Simulation summary

Calculations on SnGeS2Te2 in Pm, #6 with PBE+D3(BJ) yield a density of electronic states g(E) within roughly 0.2 eV on either side of the Fermi level of 0.373 states/eV per atom.
With DFT-r2SCAN, we obtain for LaIrSi3 in I4mm, #107 (under biaxial strain of -2.25% in the (110) plane, other dimensions fixed) (remark: without LO-TO splitting) a highest optical phonon frequency at Γ of 412 1/cm.
With HSE06@PBE, we obtain for K2NaAlF6 in Fm-3m, #225 ((111) plane strained biaxially by +0.75%) a calculated lowest direct band-gap energy E_dir of 9.009 eV.
Calculations on HfZr in Cmmm, #65 with PET-OMAD-S (machine-learned potential) yield a lowest zone-center optical phonon frequency (negative if imaginary) of -66.04 1/cm.
Calculations on Pb2P2O7 in P21/c, #14 (under biaxial strain of +4.5% in the (001) plane, other dimensions fixed) with DFT-PBEsol yield a mean nearest-neighbour (NN) spacing of 1.669 Å, a shortest P nearest-neighbour distance of 1.517 Å and a maximum first-shell P–neighbour separation r_max of 1.600 Å.
Calculations on Co2NiGe6 in P-3m1, #164 with MACE-MPA-0 (machine-learned potential) yield a volume per atom of 15.4 Å³ per atom.
Calculations on WMoSe3Te in P3m1 with r2SCAN+rVV10 yield a calculated energy band gap of 0.89 eV.
Calculations on ZrRuCoSi2 in I-4m2, #119 with PET-OMat-S (machine-learned potential) (remark: without LO-TO splitting) yield a highest optical phonon frequency at Γ of 490 1/cm.
With DFT-PBEsol, we obtain for WMoN2 in P3m1, #156 ((0001) plane strained biaxially by -3%) a density of electronic states g(E) within roughly 0.2 eV on either side of the Fermi level of 0.634 states/eV per atom, an E_strained − E_unstrained of 30.94 meV/atom and a half-trace of the in-plane stress tensor (compression negative) of -14.91 GPa.
With DFT-PBE, we obtain for SnCrO5 in I4mm, #107 (under 1.5 GPa) (remark: doubtful) a lattice parameter a of 5.185 Å, a unit-cell edge length c of 8.945 Å, a ρ of 3.462 g cm⁻³, a mean nearest-neighbour (NN) spacing of 1.767 Å and an average Cr-site bond length (5 nearest neighbors) of 1.742 Å.
With PBE+D3(BJ), we obtain for Hf2CSe2 in I4/mmm, #139 (at the lattice parameters of Hf2CS2) (remark: doubtful) a density of electronic states g(E) within roughly 0.2 eV on either side of the Fermi level of 0.144 states/eV per atom.
With SevenNet-l3i5 (machine-learned potential), we obtain for CuZnO2 in P3m1 a lowest zone-center optical phonon frequency (negative if imaginary) of 64.67 1/cm.
Calculations on SrBi2Ta2O9 in I4/mmm (at 6 GPa) with DFT-r2SCAN yield a CBM effective mass of 0.44 m_e.
With r2SCANh, we obtain for SnSSe in P3m1, #156 ((0001) plane strained biaxially by -1.6%) a calculated energy band gap of 1.04 eV. Experimentally, SnSSe (alloy, P-3m1) has a band gap of 1.59 eV (nanostructure, diffuse reflectance).
With DFT-PBEsol, we obtain for wurtzite AlN ([11-20] axis strained uniaxially by +0.8%) (remark: without LO-TO splitting) a highest optical phonon frequency at Γ of 713 1/cm. When AlN (F-43m) is measured, the highest zone-centre phonon is 646 cm⁻¹ (film, infrared spectroscopic ellipsometry).
Calculations on NbZrO4 in P-4m2, #115 ((001) plane strained biaxially by +1.2%) with DFT-PBEsol yield a strain perpendicular to the (001) plane of -0.586 %.